Computed values

ordered GeS0.25Se0.5Te0.25 (Pm, no. 6), +2.25% shear, axes [100] and [010] / rev-vdW-DF2 / calculated band gap 0.6 eV
Li2NbOsSe6 (R3, no. 146) / LDA / density of states within about 0.2 eV of the Fermi level 0.670 states/eV per atom
ordered Ge0.75Sn0.25 (P-4m2, no. 115), (100) biaxial strain, ε = -2% / PBE / lattice constant c 5.883 Å / density 5.351 g/cm³ / mean distance to the nearest neighbour 2.536 Å / shortest distance from Ge to its first shell of neighbours 2.498 Å / longest distance from Ge to its first shell of neighbours 2.639 Å / strain normal to the (100) plane 1.198 %
vacancy-ordered double perovskite Rb2TiCl6 (Fm-3m, no. 225) / PBEsol / formation energy -1.9 eV/atom; vs experiment: formation enthalpy = -1767 kJ/mol
ordered In0.8Ga0.2As (Imm2, no. 44) / LDA (remark: doubtful: it includes the strain energy of another functional's geometry) / formation energy -0.2 eV/atom
MgPb5Se3Te3 (P3m1, no. 156) / HSEsol / calculated band gap 1.1 eV
HfGeSi2O8 (Pmmm) / PBE / mean electron effective mass 0.51 m_e
Sr2MnVO6 (C2/m, no. 12) / PBE+U / net magnetic moment 0.0 μB/atom
ordered Hf0.5Zr0.5O2 (P-4m2, no. 115), ε_[110] = -1.6%, uniaxial / PBE / volume 11 Å³/atom
wolframite NiWO4, ferromagnetic / PBEsol / lattice constant a 4.532 Å / lattice constant b 5.625 Å / lattice constant c 4.907 Å / density 8.137 g/cm³ / mean distance to the nearest neighbour 1.885 Å / β of the conventional cell 90.05 °; vs experiment: NiWO4 (monoclinic wolframite, P2/c): a = 4.599, c = 4.907 Å (diffraction, on the paper's own axes)
fcc Ni / r2SCAN+rVV10 / net magnetic moment 0.7 μB/atom; vs experiment: saturation moment per atom = 0.6 μB (fcc)
NiAl3 (R-3m), -0.75% biaxial strain in the (0001) plane / LDA / volume 13 Å³/atom